{"formula": "cubic Sr2PbZrO6", "sg": "Fm-3m", "case": "at 2.5 GPa", "xc": "HSE06@PBE", "computed E_g (direct) [eV]": 4.668}
{"formula": "trigonal Mg2ZnO3", "sg": "P-3m1", "case": "-2% uniaxial strain along [0001]", "xc": "GLLB-SC", "computed E_g (direct) [eV]": 5.856}
{"formula": "Ge3Si11", "sg": "R3m", "case": "+1% uniaxial strain along [0001], other dimensions held", "xc": "PBE0", "computed E_g (direct) [eV]": 2.466}
{"formula": "rhombohedral Na2TaNbO6", "sg": "R-3", "xc": "HSE03", "computed E_g (direct) [eV]": 3.458}
{"formula": "monoclinic TaSbO5", "sg": "Pm", "case": "-3% biaxial strain in the (001) plane", "xc": "RPBE", "computed E_g (direct) [eV]": 2.887}
{"formula": "orthorhombic Y2ScInN4", "sg": "Pmmm", "xc": "r2SCANh", "computed E_g (direct) [eV]": 1.705}
{"formula": "monoclinic Na2Bi2S3Te", "sg": "Cm", "case": "+0.8% uniaxial strain along [100]", "xc": "PBEsol+D3", "computed E_g (direct) [eV]": 1.277}
{"formula": "monoclinic zirconium disulfide", "sg": "P2_1/c", "xc": "HSE06@PBE", "computed E_g (direct) [eV]": 2.013}
{"formula": "HAlO2", "case": "sheet, -1.2% uniaxial strain in its plane, at right angles to a shortest lattice vector", "xc": "HSEsol", "remark": "doubtful: the run may have ended in a false, metastable or unconverged electronic or spin state", "computed E_g (direct) [eV]": 5.784}
{"formula": "rhombohedral cadmium chloride", "sg": "R-3m", "case": "+1.5% shear strain between [0001] and [1-100]", "xc": "HSE06@PBE", "computed E_g (direct) [eV]": 4.913, "experiment": "unstrained CdCl2 (R-3m): band gap = 6.4 eV (single crystal, near-normal-incidence reflectance)"}
{"formula": "orthorhombic LuAlZr2O7", "sg": "Imma", "xc": "DFT-r2SCAN", "computed E_g (direct) [eV]": 1.654}
{"formula": "trigonal TiSnS4", "sg": "P-3m1", "xc": "DFT-HSE06", "computed E_g (direct) [eV]": 1.359}
{"formula": "Na3Bi2PS6", "sg": "P-3m1", "xc": "DFT-PBE", "computed E_g (direct) [eV]": 0.628}
{"formula": "monoclinic InGa2AlSb4", "sg": "Cm", "case": "at 4.5 GPa", "xc": "DFT-PBE", "computed E_g (direct) [eV]": 0.147}
{"formula": "PbSiP2", "sg": "R3m", "xc": "DFT-HSE06", "computed E_g (direct) [eV]": 1.294}
{"formula": "3R-tungsten disulfide", "xc": "r2SCAN+rVV10", "computed E_g (direct) [eV]": 1.977, "experiment": "smallest direct gap = 2.06 eV (3R, 77 K, A exciton transition energy, exciton binding not added)"}
{"formula": "trigonal Ga2SiTe", "sg": "P3m1", "case": "+1% biaxial strain in the (0001) plane", "xc": "DFT-HSE06", "computed E_g (direct) [eV]": 0.152}
{"formula": "trigonal ordered Ga0.5Al0.5N", "sg": "P3m1", "case": "-1% biaxial strain in the (0001) plane", "xc": "PW91", "computed E_g (direct) [eV]": 2.929}
{"formula": "tetragonal BaAl2TiO6", "sg": "P4/mmm", "case": "on the lattice of BaAl2HfO6", "xc": "DFT-PBE", "computed E_g (direct) [eV]": 0.818}
{"formula": "Sn3S4Se2", "case": "two-dimensional crystal, +0.75% uniaxial strain in its plane, at right angles to a shortest lattice vector", "xc": "PBE+D3(BJ)", "computed E_g (direct) [eV]": 1.020}
{"formula": "InGaSSe", "case": "two-dimensional crystal", "xc": "HSE06@PBE", "computed E_g (direct) [eV]": 2.124}
{"formula": "SnSSe", "case": "two-dimensional crystal", "xc": "HSEsol", "computed E_g (direct) [eV]": 1.279}
{"formula": "orthorhombic ordered Si0.5Ge0.5O2", "sg": "Cmmm", "case": "-2.25% biaxial strain in the (001) plane, other dimensions held", "xc": "GW (G0W0 from PBE)", "computed E_g (direct) [eV]": 6.280}
{"formula": "trigonal Sn2PtS4Se2", "sg": "P3m1", "case": "at 3 GPa", "xc": "DFT-r2SCAN", "computed E_g (direct) [eV]": 1.300}
{"formula": "monoclinic BaCaTi2O6", "sg": "Cm", "xc": "DFT-HSE06", "computed E_g (direct) [eV]": 3.841}
{"formula": "4H diamond (C)", "sg": "P63/mmc", "xc": "DFT (LDA)", "computed E_g (direct) [eV]": 5.349, "experiment": "C (diamond, Fd-3m): smallest direct gap = 7.3 eV (Γ25'v to Γ15c)"}
{"formula": "orthorhombic ZrGe2O6", "sg": "C222", "xc": "PBE0@PBE", "computed E_g (direct) [eV]": 6.916}
{"formula": "orthorhombic HfSnGe2O8", "sg": "Cmmm", "xc": "DFT-PBEsol", "computed E_g (direct) [eV]": 1.772}
{"formula": "Sn3PbS2Se2", "case": "two-dimensional crystal, +0.75% biaxial strain in its plane", "xc": "DFT-PBE", "computed E_g (direct) [eV]": 1.187}
{"formula": "TiSi3O8", "sg": "C2", "xc": "rSCAN", "computed E_g (direct) [eV]": 5.174}
{"formula": "tetragonal hafnium germanate", "sg": "P-42_1m", "xc": "DFT-r2SCAN", "computed E_g (direct) [eV]": 3.257}
{"formula": "ScInN2", "sg": "P4/mmm", "case": "+2% uniaxial strain along [001]", "xc": "WC", "computed E_g (direct) [eV]": 0.837}